rhombohedral GaAlP$_{2}$ [R3m]
functional: GFN1-xTB (tight binding)
volume: 21.9 Å³/atom

trigonal CdZnS$_{2}$ [P3m1], +1.5% biaxial strain in the (11-20) plane
functional: MACE-MPA-0+D3(BJ) (machine-learned potential)
volume: 22.6 Å³/atom

tetragonal Ta$_{3}$W$_{3}$N$_{4}$ [P4mm]
functional: DFT-PBEsol
volume: 11.5 Å³/atom

ReSTe [P-6m2], at 2 GPa
functional: PBE+D3(BJ)
volume: 19.4 Å³/atom
measured: ReSTe (F-43m) at ambient pressure: volume = 21.11 Å³/atom (296 K, diffraction)

tetragonal MnGe$_{4}$Se$_{2}$Te$_{3}$ [I4mm]
functional: DFT (LDA)
volume: 23.2 Å³/atom

monoclinic Al$_{2}$Ga$_{2}$P$_{3}$As [Pm], -1.6% uniaxial strain along [100]
functional: DFT-PBE
volume: 21.6 Å³/atom

Cs$_{2}$SnI$_{6}$ double perovskite, +1% uniaxial strain along [001]
functional: DFT-PBEsol
volume: 42.9 Å³/atom
measured: unstrained Cs2SnI6 (Fm-3m): volume = 43.67 Å³/atom (293 K, diffraction)

rhombohedral In$_{4}$P$_{3}$Sb [R3m]
functional: DFT-PBEsol
volume: 27.5 Å³/atom

orthorhombic CrGe$_{2}$S$_{3}$ [Immm]
functional: DFT-PBEsol
volume: 17.7 Å³/atom

orthorhombic Ag$_{11}$CuSn$_{4}$ [Amm2]
functional: DFT-PBE
volume: 19.1 Å³/atom

ZrNiSb [Pnma]
functional: DFT-PBE
volume: 18.0 Å³/atom

L12 PtCu$_{3}$
functional: DFT-PBEsol
volume: 12.3 Å³/atom

rock-salt AgI, +0.8% biaxial strain in the (001) plane
functional: PBE+D3
volume: 28.7 Å³/atom
measured: unstrained AgI (P6mm): volume = 34.45 Å³/atom (diffraction)

ZnO [P42/mnm]
functional: DFT (LDA)
volume: 12.0 Å³/atom
measured: ZnO (P63mc): volume = 11.80 Å³/atom (diffraction)

half-Heusler MgPtSb
functional: AM05
volume: 20.5 Å³/atom

CuMgO2 [Amm2]
functional: MACE-MPA-0 (machine-learned potential)
volume: 9.6 Å³/atom